First-principles data

revPBE+D3 run on trigonal MgZn2SeTe2 in P3m1, #156 finished: elastic Debye temperature = 194.0 K
PBEsol run on tetragonal Ag-Zn compound AgZn in P4/mmm, #123, initial symmetry P4/mmm finished: elastic Debye temperature = 215.6 K; vs expt.: AgZn (Pm-3m): Debye temperature 217 K (from the low-temperature heat capacity, on a polycrystal)